Formula & Space group & Case & Functional & Remark & Result & experimental value \\
\hline
Ba3GeO5 & I4/mcm & +1% biaxial strain in the (001) plane & PET-OMat-S (machine-learned potential) & - & volume per atom 18 Å³ per atom & - \\
Mn₂PI & No. 8 & -2% [100] uniaxial strain & PBE & - & highest spin moment of any atom 3.710 μB; E(ε) − E(0) 2.198 meV/atom; uniaxial normal stress (compression negative) -1.627 GPa & - \\
TaTiN₂ & No. 123 & (001) biaxial strain, ε_∥ = +2.4%, ε_⊥ = 0 & r2SCAN & - & density of states within about 0.2 eV of the Fermi energy 0.452 states/eV per atom; mean magnitude of the group velocity on the Fermi surface 8.253 10⁵ m/s; E(ε) − E(0) 27.74 meV/atom; average in-plane normal stress (+ tensile, − compressive) 17.23 GPa & - \\
BiInSe2Te & - & sheet, -1% biaxial strain in its plane & PBE0@PBE & - & calculated E_g^dir 2.424 eV & - \\
KFeSe₂ & No. 15 & (001) biaxial strain, ε = +1.5% & SevenNet-0 (machine-learned potential) & - & E(ε) − E(0) 0.842 meV/atom; average in-plane normal stress (+ tensile, − compressive) 0.304 GPa & - \\
IrCuAl2 & P4/mmm & -3% biaxial strain in the (100) plane, other dimensions held & PBE & - & softest optical mode frequency at q = 0 (negative if unstable) 132.6 cm^-1 & - \\
SnGeS₂ & No. 8 & - & MACE-MPA-0 (machine-learned potential) & - & Voigt–Reuss–Hill shear modulus 14.27 GPa; VRH Young's modulus 37.67 GPa; isotropic Poisson ratio (VRH) 0.320; longitudinal wave speed c_L in a polycrystal 3.434 km/s; v_t (polycrystal) 1.768 km/s; Debye temperature from elastic wave velocities 206.6 K & - \\
CdZnCl₄ & No. 12 & (100) biaxial strain, ε = -1.2% & PBE+D3(BJ) & - & volume per atom 23 Å³ per atom & - \\
SrNbO2S & P4/mmm & - & rSCAN & doubtful: it includes the strain energy of another functional's geometry & E_f -2.5 eV per atom & - \\
CdPbS2 & P3m1 & - & B3LYP & - & calculated E_g^dir 3.047 eV & - \\
CoAuSn₈ & No. 21 & constrained to the PdAuSn₈ lattice & PBE & - & density of states within about 0.2 eV of the Fermi energy 0.399 states/eV per atom & - \\
Mo₂V₂S₇Se & No. 6 & - & r2SCAN+rVV10 & - & density of states within about 0.4 eV of the Fermi energy 0.179 states/eV per atom; spin polarisation in the vicinity of the Fermi level -38.63 %; highest spin moment of any atom 0.962 μB & - \\
rutile germanium dioxide & - & under 6 GPa & vdW-DF-cx & - & volume per atom 9 Å³ per atom & GeO2 (P42/mnm) at ambient pressure: volume = 9.26 Å³/atom (diffraction) \\
WMoS₂Se₂ & No. 187 & - & PBE+D3(BJ) & - & a-axis length 3.211 Å; c-axis lattice parameter 12.45 Å; theoretical density 7.495 g cm⁻³; average nearest-neighbor distance 2.468 Å; shortest center-to-vertex distance in the S coordination polyhedron 2.420 Å; longest S bond length in the first coordination shell 2.420 Å & - \\
LaYTi₂O₆ & No. 6 & constrained to the LaYSc₂O₆ lattice & PBE & - & average nearest-neighbor distance 2.070 Å; mean radius of the first coordination shell around the titanium site 2.139 Å & - \\
CsKBr₂ & No. 164 & - & r2SCAN & - & softest optical mode frequency at q = 0 (negative if unstable) 53.61 cm^-1 & - \\